Calculated properties

SbTe2 in C2/m, no. 12 was studied in PET-OMat-S (machine-learned potential), where its V/N equals 34 A^3/atom. Zr2MoC2 in P-6m2, no. 187 (on the lattice of Ti2MoC2) was studied in PBEsol, where its near-Fermi-level density of states (DOS, window half-width ≈ 0.2 eV) equals 0.301 states/eV per atom. Within PBEsol, IrGe4 in P3_121, no. 152 (-1% uniaxial strain along [11-20]) is found to have a near-Fermi-level density of states (DOS, window half-width ≈ 0.4 eV) of 0.249 states/eV per atom, an E_strained − E_unstrained of 0.692 meV per atom and a σ_uniaxial (tensile > 0) of -1.346 GPa. Sc5Ir4Pd in P4/mmm, no. 123 was studied in HSE06, where its calculated bandgap energy equals 0.0 eV. Within WC, Mo5Ag3 in C2/m, no. 12 is found to have an E_form of 0.5 eV/atom. Within PBEsol, BaRhIrSn2 in I-4m2, no. 119 (+1.2% biaxial strain in the (100) plane) is found to have a V/N of 24 A^3/atom. MnFe2CoNi in Fmm2 (+2% uniaxial strain along [010], other dimensions held) was studied in HSE06, where its magnetic moment per atom equals 2.4 μB per atom. Within TASK, Rb2AgAuH6 in I4/mmm, no. 139 is found to have a mh* (harmonic average over directions) of 0.355 m₀. HfTiNbSn in P4mm, no. 99 (-0.8% biaxial strain in the (001) plane) was studied in HISS, where its near-Fermi-level density of states (DOS, window half-width ≈ 0.2 eV) equals 0.418 states/eV per atom, its Fermi-surface average of vF equals 5.417 10⁵ m/s, its E_strained − E_unstrained equals 1.760 meV per atom and its mean in-plane stress σ∥ (positive = tensile) equals -1.825 GPa. Sr3Mg2P4 in C2/m (+1% biaxial strain in the (100) plane) was studied in r2SCAN, where its cell length a equals 15.99 Å, its cell length b equals 4.380 Å, its lattice parameter c equals 6.916 Å, its density equals 3.225 g/cm3, its average nearest-neighbor distance equals 2.675 Å and its shortest Sr–X distance (X in the first shell) equals 3.065 Å. Within HSE06, Li7TaO6 in R3, no. 146 (+3% shear strain between [11-20] and [1-100]) is found to have a calculated bandgap energy of 6.1 eV. TiTaMoCo in Imm2, no. 44 was studied in r2SCAN+rVV10, where its near-Fermi-level density of states (DOS, window half-width ≈ 0.2 eV) equals 0.835 states/eV per atom, its Fermi-surface average of vF equals 3.149 10⁵ m/s, its spin polarization near the Fermi level equals 24.66 % and its maximum site-projected spin moment equals 1.525 μB. Within r2SCAN+D3(BJ)-ATM, C14H14I2N2OZn in P-1, no. 2 (remark: doubtful) is found to have a mh* (harmonic average over directions) of 2.801 m₀. Within EAM (force field), Co5CuTi6 in Cmmm, no. 65 (-2% biaxial strain in the (100) plane) is found to have an E_strained − E_unstrained of 9.032 meV per atom and a mean in-plane stress σ∥ (positive = tensile) of -5.356 GPa. Within LDA, Pd2Si in P63/mmc (at 5 GPa) is found to have a near-Fermi-level density of states (DOS, window half-width ≈ 0.2 eV) of 0.446 states/eV per atom. Ag2PdSn in P2_1/m, no. 11 was studied in LAK, where its near-Fermi-level density of states (DOS, window half-width ≈ 0.2 eV) equals 0.318 states/eV per atom. Within LDA, CaCdPH in P63mc (+2% biaxial strain in the (0001) plane) is found to have a mh* (harmonic average over directions) of 0.715 m₀. GeSi5C6 in P-4m2 (on the lattice of SnSi5C6) was studied in GFN1-xTB (tight binding), where its isotropic shear modulus μ (Hill approximation) equals 131.2 GPa, its VRH Young's modulus equals 318.9 GPa, its single-crystal elastic constant C11 equals 384.9 GPa, its single-crystal elastic constant C12 equals 49.49 GPa and its single-crystal elastic constant C13 equals 124.8 GPa. zinc(II) bromide in I-42d, no. 122 was studied in HSE06, where its calculated Eg (direct) equals 4.629 eV. SrYAgSe3 in Cmcm, no. 63 was studied in r2SCAN+rVV10 (remark: doubtful: it includes the strain energy of another functional's geometry), where its E_form equals -1.8 eV/atom. Co2S in Cmcm, no. 63 (+1.5% shear strain between [001] and [100]) was studied in r2SCAN+D3(BJ), where its average nearest-neighbor distance equals 2.148 Å, its shortest S–X distance (X in the first shell) equals 2.141 Å and its maximum first-shell S–neighbour separation r_max equals 2.161 Å. Within PBEsol, NbGe7C8 in P3m1, no. 156 is found to have an E_form of 0.4 eV/atom. Pd2Cu2Sn in C2/m was studied in PET-OMat-S (machine-learned potential), where its E_form equals -0.3 eV/atom. Within PBEsol, FeCoB2 in Amm2, no. 38 (+2% biaxial strain in the (100) plane) (remark: doubtful: a reported test of magnetic order or of stability may not show what is said of it) is found to have a maximum site-projected spin moment of 1.001 μB. Within GLLB-SC, chalcopyrite silver gallium disulfide in I-42d, no. 122 is found to have a calculated Eg (direct) of 2.307 eV. As measured, AgGaS2 (I-42d) has a band gap of 2.7 eV (77 K, photoluminescence excitation). Within HSE06, Mg3Hg2ZnTe6 in Cm, no. 8 is found to have a calculated bandgap energy of 1.6 eV. PuRuB4 in Cmmm, no. 65 (+3% uniaxial strain along [010]) was studied in HSE06 (remark: not the ground state), where its near-Fermi-level density of states (DOS, window half-width ≈ 0.4 eV) equals 0.126 states/eV per atom, its spin polarization near the Fermi level equals 22.84 % and its maximum site-projected spin moment equals 4.442 μB. Within MACE-MPA-0 (machine-learned potential), Zr2NiSbP in P6_3/mmc, no. 194 (+1.2% biaxial strain in the (0001) plane) is found to have a V/N of 19 A^3/atom. Cd6Ni in R-3, no. 148 was studied in HSE12s, where its near-Fermi-level density of states (DOS, window half-width ≈ 0.2 eV) equals 0.232 states/eV per atom. BaPbGa4O8 in Pm, no. 6 (on the lattice of BaPbAl4O8) was studied in r2SCAN, where its calculated bandgap energy equals 3.7 eV. Within PET-OMAD-S+D3(BJ) (machine-learned potential), GaAl5P4As2 in Cm, no. 8 is found to have an E_form of -0.4 eV/atom. BaNiS3 in P63/mmc (on the lattice of BaPdS3) was studied in HSE06, where its calculated Eg (direct) equals 0.878 eV.